Computed values

In experiments on SnMgN2 (alloy, Fm-3m), the band gap is 2.3 eV.
Task: estimate the HSE06 result for SnMgN2 (Pbam).
Answer: calculated band gap 2.03 eV

In the lab, GaP (F-43m) shows a band gap of 2.26 eV (300 K).
Task: estimate the HSE06 result for zinc-blende GaP.
Answer: calculated band gap 2.28 eV

Q: What does HSE06 give for Be3Li3As2P (P4/nmm)?
A: The calculated band gap is 1.55 eV.

Q: What does r2SCAN give for WMoB4 (R3m)?
A: The calculated band gap is 0.00 eV.

Task: estimate the r2SCAN result for TiRuO4 (P21/c).
Answer: calculated band gap 0.16 eV

Task: estimate the r2SCAN result for Ga2MgGeSb4 (I-4) (remark: without spin-orbit coupling).
Answer: calculated band gap 0.00 eV

Q: What does r2SCAN give for Pd2OCl2 (I41/amd)?
A: The calculated band gap is 1.04 eV.

Q: What does HSE06 give for SrGe2Br6 (Pa-3)?
A: The calculated band gap is 4.60 eV.

Q: What does r2SCAN give for Rh4TiSc3SbTe3 (P-43m)?
A: The calculated band gap is 0.92 eV.

Task: estimate the HSE06 result for RhGa3Zn2O8 (R-3m).
Answer: calculated band gap 3.53 eV

In experiments on Sb2Se3 (phase not stated), the band gap is 1.2 eV (direct, approximate).
Task: estimate the HSE06 result for rhombohedral Sb2Se3.
Answer: calculated band gap 0.33 eV

Task: estimate the HSE06 result for NH4GaSiO4 (Pna21).
Answer: calculated band gap 6.01 eV